Within rigid-ion Morse (force field), cubic tin dioxide (Pa-3, #205) (at 6 GPa) is found to have a volume of 10.8 Å^3/atom. Measurements on SnO2 (P42/mnm) at ambient pressure find a volume of 11.92 Å³/atom (diffraction).
Within BLYP, a two-dimensional structure of ReVS4 (+2% biaxial strain in its plane) is found to have an EA of 4.57 eV.
zinc-blende ZnS (F-43m) was studied in GW (G0W0 from LDA), where its computed Eg^dir equals 3.386 eV. In experiments on it, the band gap is 3.54 eV (zincblende, 300 K, direct).
C (P43212) was studied in mBJ, where its computed Eg^dir equals 6.038 eV. Experiment gives C (diamond, Fd-3m) a smallest direct gap of 7.3 eV (Γ25'v to Γ15c).
Zr2AlKO6 (P4/mmm, #123) was studied in MACE-MPA-0 (machine-learned potential) (remark: without LO-TO splitting), where its highest phonon wavenumber at q = 0 (without LO–TO splitting) equals 773 cm⁻¹.
Within HSE06+D3(BJ), Nb2O5 (niobium(V) oxide) (Pmmn, #59) is found to have a computed band gap of 3.74 eV. Experimentally, Nb2O5 (phase not stated) has a band gap of 3.4 eV (n-type).
AlCdS2Cl (P2/m, #10) (at 4.5 GPa) was studied in PBEsol+D3(BJ), where its volume equals 19.8 Å^3/atom.
PtSrGe3 (I4mm, #107) was studied in PBEsol, where its lattice constant a equals 4.485 angstrom, its unit-cell parameter c equals 10.07 angstrom, its density equals 8.209 g/cc and its mean nearest-neighbour distance equals 2.648 angstrom. Experimentally, PtSrGe3 (I4mm) has a = 4.486, c = 10.136 Å (BaNiSn3 type, powder, X-ray Rietveld refinement).
W3VSe4Te4 (P3m1) was studied in PW91 (remark: doubtful: it includes the strain energy of another functional's geometry), where its ΔEf equals -0.35 eV atom⁻¹.
La2RuAlO6 (I4/m) (-2.4% uniaxial strain along [001]) was studied in PBE, where its mean density of states in a window of roughly ±0.2 eV centred on EF equals 0.369 states/eV per atom, its spin polarization near the Fermi level equals -91.32 %, its largest local magnetic moment (spin contribution) equals 0.542 μB, its energy relative to the unstrained structure equals 5.290 meV atom⁻¹ and its uniaxial stress σ (positive in tension) equals -6.599 GPa.
Within PBE0@PBE, TaSbO5 (Pm, #6) is found to have a computed Eg^dir of 4.104 eV.
Al3CuIr (P3m1, #156) (on the lattice of NiCuAl3) was studied in LAK, where its mean density of states in a window of roughly ±0.2 eV centred on EF equals 0.178 states/eV per atom.
Within SevenNet-l3i5 (machine-learned potential), LiBSe2 (P3m1) is found to have a Voigt–Reuss–Hill shear modulus of 13.02 GPa, a Young's modulus (Voigt–Reuss–Hill average) of 35.85 GPa, an elastic tensor component C11 of 71.91 GPa, an elastic tensor component C12 of 49.84 GPa, an elastic tensor component C13 of 22.64 GPa and an elastic tensor component C33 of 102.3 GPa.
Ir3PdGe2Si2 (Pm, #6) was studied in PBEsol, where its mean density of states in a window of roughly ±0.2 eV centred on EF equals 0.264 states/eV per atom.
Within PBEsol, Ti5NbC2N2 (C2, #5) (-2% biaxial strain in the (001) plane) is found to have a mean density of states in a window of roughly ±0.2 eV centred on EF of 0.588 states/eV per atom, an energy relative to the unstrained structure of 13.88 meV atom⁻¹ and an average in-plane stress (σxx + σyy)/2 (tensile > 0) of -9.810 GPa.
Within PBEsol, ordered Hf0.5Zr0.5O2 (P21, #4) is found to have a volume of 11.1 Å^3/atom.
Within PET-MAD-S 1.6 (machine-learned potential), AlGa3P2Sb2 (Amm2, #38) is found to have an elastic Debye temperature θD of 321.9 K.
Within PBEsol, HfZr4Se10 (R-3m) is found to have a computed band gap of 0.00 eV.
ordered Sc0.5Ga0.5N (R-3m, #166) (-0.75% uniaxial strain along [0001]) was studied in PBE, where its hole effective mass mh* harmonically averaged over directions equals 0.640 mₑ, its energy relative to the unstrained structure equals 0.746 meV atom⁻¹ and its uniaxial stress σ (positive in tension) equals -2.803 GPa.
ordered AlP0.25As0.75 (I-42m, #121) (on the lattice of Ga4PAs3) was studied in PBE, where its computed Eg^dir equals 1.510 eV.
Within PBEsol, WHf (Pm-3m, #221) (+0.8% biaxial strain in the (110) plane) is found to have a density of 16.70 g/cc, a mean nearest-neighbour distance of 2.845 angstrom, a shortest Hf–neighbor distance in the first coordination shell of 2.845 angstrom, a longest Hf–X distance (X = first-shell neighbor) of 2.876 angstrom and a perpendicular strain ε⊥ along the (110) normal of -0.803 %.
Sn2LaKO6 (P4/mmm, #123) was studied in GW (G0W0 from PBE), where its computed band gap equals 2.34 eV.
Within PBEsol, Ta3W2C5 (R-3m) (at 6 GPa) is found to have a volume of 10.5 Å^3/atom.
ZnPdTi2 (P4/mmm, #123) (+2% biaxial strain in the (001) plane) was studied in PBEsol, where its perpendicular strain ε⊥ along the (001) normal equals -3.238 %.
Within PBE, TaTi2C2Si (P63mc, #186) is found to have a volume of 12.3 Å^3/atom.
Within SevenNet-l3i5 (machine-learned potential), TiZrHf3N5 (Imm2, #44) is found to have a K0 of 257 GPa.
ordered Sn0.2Ge0.4Si0.4 (Cm, #8) (-2% biaxial strain in the (100) plane) was studied in GFN1-xTB (tight binding), where its volume equals 24.1 Å^3/atom.
Co2Pd (P-3m1) (-0.75% biaxial strain in the (0001) plane) was studied in LDA, where its perpendicular strain ε⊥ along the (0001) normal equals 0.503 %.
ordered PbSe0.2Te0.8 (R-3m, #166) (-4.5% uniaxial strain along [11-20]) was studied in PBEsol, where its energy relative to the unstrained structure equals 10.64 meV atom⁻¹ and its uniaxial stress σ (positive in tension) equals -2.315 GPa.
Within r²SCAN, TiO (titanium monoxide) (P63/mmc, #194) (remark: doubtful: it includes the strain energy of another functional's geometry) is found to have a ΔE relative to C2/m of 51.39 meV atom⁻¹.
WNbS2Se2 (P-6m2, #187) was studied in LDA+SOC, where its mean density of states in a window of roughly ±0.2 eV centred on EF equals 0.481 states/eV per atom.
Within PBE, GeSi2O6 (C222, #21) (+0.8% uniaxial strain along [001]) is found to have an energy relative to the unstrained structure of 0.216 meV atom⁻¹ and a uniaxial stress σ (positive in tension) of 0.638 GPa.